Computed values

Compound, Symmetry, System, measured, Method, Remark, Result
WS2, P-3m1, -, WS2 (P63/mmc): Young's modulus = 302.4 GPa (monolayer), PBE+D3(BJ), -, N(E) within ~0.2 eV of EF 0.390 states/eV per atom; Hill-averaged shear modulus GH 41.21 GPa; polycrystalline Young's modulus (Hill) 99.89 GPa; ΔE relative to 2H 291.2 meV atom⁻¹; νH 0.212
Cu1 In1 O1, Cmme, -, -, PBE, "doubtful: the average over energy may be far from the value at the Fermi level itself, and can even change the other way", N(E) within ~0.4 eV of EF 0.140 states/eV per atom
MgCdCr4Se8, F-43m, spins ferromagnetic, -, PBEsol, -, volume per atom 22 Å3/atom
SiO2, P6222, -, volume = 13.23 Å³/atom (diffraction), PET-OMat-S (machine-learned potential), -, volume per atom 14 Å3/atom
Ga2 Lu1 O6 Y1, I-42m, pressure: 10 GPa, -, PET-MAD-S 1.6 (machine-learned potential), -, volume per atom 10 Å3/atom
B8 Cr1 Fe1, P2/m, uniaxially strained by +3% along [100], -, PBEsol, -, longest Cr–neighbour distance in the first coordination sphere 2.262 Å; average transverse strain -0.522 %
Nb1 O4 V1, I-4m2, ↑↓↑↓ spin stacking of (001) planes, -, PBE+rVV10L, -, largest local magnetic moment (spin contribution) 1.648 Bohr magnetons
K1 La1 O6 Ta2, P4/mmm, at the lattice parameters of KLaV2O6, -, PBE, -, N(E) within ~0.2 eV of EF 0.255 states/eV per atom
Cr1 Ni1 Pd1 Pt1, Cmmm, -, -, PET-OMat-S (machine-learned potential), without LO-TO splitting, highest optical phonon frequency at Γ 252 1/cm
GaAlSb2, Pm, +1.6% uniaxial strain along [010], -, HSE06@PBE, -, calculated lowest direct bandgap 0.946 eV
Pt1 Si1 Ti1, F-43m, uniaxially strained by -0.5% along [001], -, PBE, without LO-TO splitting, highest optical phonon frequency at Γ 286 1/cm
Cr1 Fe2 O8 Pb3, P21, -, -, PBE+U, -, total magnetic moment per atom 0.9 μB per atom
Ni2Al5, R-3m, "+1.6% biaxial strain in the (0001) plane, other dimensions held", -, LAK, -, N(E) within ~0.2 eV of EF 0.338 states/eV per atom
Na6 O1 S5, P3, uniaxially strained by +1% along [1-100], -, PBEsol, -, elastic strain energy 0.252 meV atom⁻¹; uniaxial stress (tension positive) 0.390 GPa
Zn4SSe2Te, Amm2, -, -, PET-OMAD-S (machine-learned potential), -, E_form -0.6 eV per atom
Cl2 I1 P1 Sc2, -, "ultrathin sheet, under an in-plane biaxial strain of +3%", -, HSEsol, -, ionization potential (IP) 5.2 eV
O6 Pb2 Sn1 Ti1, P4/mmm, pressure: 9 GPa, -, PBEsol, -, volume per atom 12 Å3/atom
forsterite (Mg2SiO4), Pnma, at 7.5 GPa, -, r2SCAN, -, electron band mass 0.44 m_0
Cu1 O6 Zn5, P3m1, -, -, MACE-MPA-0 (machine-learned potential), without LO-TO splitting, highest optical phonon frequency at Γ 509 1/cm
YScAlN3, Pm, -, -, MACE-MPA-0 (machine-learned potential), -, volume per atom 12 Å3/atom
PdAg5Sn2, Pmm2, -, -, rSCAN, -, N(E) within ~0.2 eV of EF 0.284 states/eV per atom
Cd1 F8 Mg3, Cmmm, "+4.5% [100] uniaxial strain, lateral dimensions fixed", -, vdW-DF, doubtful, hole effective mass (harmonic mean over directions) 1.691 m_0
palladium ditelluride, P-3m1, -, "volume = 23.90 Å³/atom (113 K, diffraction)", PBEsol, -, volume per atom 24 Å3/atom
indium orthotantalate, Cmmm, at the lattice parameters of InVO4, -, PBEsol0, -, calculated lowest direct bandgap 5.014 eV